Calculated properties

Task: estimate the AM05 result for As substituting for Se (site 2 of 5) in Zn6SSe5 (P1) (1 in 10) (remark: doubtful: it includes the strain energy of another functional's geometry).
Answer: energy of substitution 1.99 eV

Q: What does HSE give for a slab model of the (311) surface of strontium (Sr) (thickness: approx. 8 Å)?
A: The calculated band gap is 0.00 eV.

Q: What does GGA-PBEsol give for a substitutional Bi impurity at the Cd site in trigonal ordered Cd0.5Zn0.5O (P3m1) (1 out of 9)?
A: The a-axis length is 3.382 Å, the c is 5.705 Å, the doped-site bond distance d_avg, averaged over the 4 nearest neighbours is 2.218 Å and the change in average atomic volume is 1.388 %.

Q: What does r²SCAN give for the (110) surface plane of tetragonal IrCoCdSi (P4mm) (t_film = 8.0 Å)?
A: The DOS within ~0.2 eV of EF is 0.412 states/eV per atom, the spin polarization near the Fermi level is -10.41 % and the largest local spin magnetic moment μ_spin is 1.157 μ_B.

Q: What does MACE-MPA-0 (machine-learned potential) give for trigonal MnFeNi (P3m1)?
A: The arithmetic mean of the Voigt and Reuss shear moduli is 74.09 GPa, the Hill Young's modulus EH is 186.5 GPa, the C11 is 245.1 GPa, the C12 is 84.89 GPa, the C13 is 49.31 GPa and the C33 is 302.7 GPa.
In the lab, MnFeNi (alloy, Fm-3m) shows a shear modulus of 76.1 GPa (293 K).

Q: What does rev-vdW-DF2 give for a sheet of HfZrS4 (C2/m) (2 layers)?
A: The calculated band gap is 1.04 eV.

Task: estimate the SCAN result for an isolated sheet of Sn2NBr.
Answer: valence band maximum below the vacuum level 5.60 eV

Task: estimate the r²SCAN+rVV10 result for an isolated sheet of monoclinic ordered Hf0.5Ti0.5Se2 (C2/m) (2-layer slab).
Answer: CBM depth below vacuum 5.45 eV

Q: What does PBE0 give for an isolated sheet of BiIr2NbS8?
A: The calculated largest gap near EF is 1.589 eV and the calculated HOMO-LUMO energy gap ΔEHL is 1.589 eV.

Task: estimate the PET-OMat-S (machine-learned potential) result for tetragonal ordered Mg0.5Zn0.5Se (P4/mmm).
Answer: cell volume per atom 20.2 Å³ per atom

Q: What does PET-OMat-S (machine-learned potential) give for a neutral Se-on-In antisite (next to 1 In and 3 S) in orthorhombic ordered InSe0.5S0.5 (Pmn21) (32-atom supercell, elemental reference states) (remark: doubtful: it relaxed to a cell whose proportions differ from the given one's by over 8%)?
A: The defect formation energy is 2.26 eV.

Task: estimate the GGA-PBEsol result for a neutral O-site vacancy (site 5 of 5) in tetragonal Re3MoO12 (P4/mmm) (32-atom host supercell).
Answer: DOS within ~0.4 eV of EF 0.259 states/eV per atom

Q: What does optB86b-vdW give for a slab model of the (100) surface of NbAsP (around 8 Å in thickness, indices relative to the ordered structure's axes)?
A: The E_vac − EF is 3.92 eV.

Task: estimate the TPSS result for monoclinic ordered PtGe0.5Si0.5 (Pm) (remark: doubtful: it includes the strain energy of another functional's geometry).
Answer: ΔHf -0.55 eV atom⁻¹

Q: What does GGA-PBE give for trigonal molybdenum phosphide (MoP) (P3m1) (with -0.8% equibiaxial strain applied parallel to (0001))?
A: The a-axis length is 3.215 Å and the c is 3.211 Å.

Task: estimate the GGA-PBEsol result for monoclinic Y3Sc2InN6 (Cm).
Answer: mean interatomic distance between scandium and its 6 nearest neighbouring atoms 2.303 Å

Task: estimate the r²SCAN result for Al substituting for C in C (Ia-3) (1 in 32) (remark: doubtful).
Answer: energy of substitution 4.98 eV

Task: estimate the SevenNet-0 (machine-learned potential) result for the (100) surface plane of MnP-type chromium phosphide (t_film = 10.6 Å).
Answer: surface energy 1.95 J/m^2

Q: What does GGA-PBEsol give for a substitutional Ag impurity at the Cu site (site 2 of 2) in orthorhombic Cu3CdAl8 (Cmmm) (1 out of 6)?
A: The a-axis length is 8.219 Å, the lattice parameter b is 12.11 Å, the c is 4.102 Å, the doped-site bond distance d_avg, averaged over the 8 nearest neighbours is 2.597 Å and the change in average atomic volume is 1.931 %.

Q: What does PBE+D3(BJ) give for a sheet of SnMoSSe3 (Cm) (1 layer)?
A: The E_vac − EF is 5.31 eV.

Task: estimate the GGA-PBEsol result for monoclinic Li4H8O4IBr2Cl (Pm).
Answer: hole effective mass (harmonic mean over directions) 1.100 m0 and energy relative to the composition-weighted average of Li4H8O4Br3Cl and Li4H8O4I3Cl in their Pm forms 4.148 meV per atom

Q: What does GGA-PBE give for the (100) surface of BiSi2NbO8 (I-4m2) (10.3 Å film)?
A: The average nearest-neighbour interatomic distance is 1.735 Å, the film thickness (nucleus to nucleus) is 9.209 Å and the shortest interatomic distance is 1.605 Å.

Q: What does GGA-PBE give for the (110) surface plane of gallium phosphide (GaP) (t_film = 9.6 Å)?
A: The calculated minimum direct energy gap is 1.670 eV.
In the lab, bulk GaP (F-43m) shows a smallest direct gap of 2.78 eV (298 K, at zone centre).

Task: estimate the PBE+D3(BJ) result for a sheet of ZrSeTe (P3m1) (3 layers) (remark: doubtful).
Answer: E_vac − EF 4.87 eV